How well do first-principles methods describe C2H8AgAsF6N2 (Pnma)?

Volume: calculated: r²SCAN+rVV10 10.17 Å³/atom | lab: 10.87 Å³/atom (293 K, diffraction)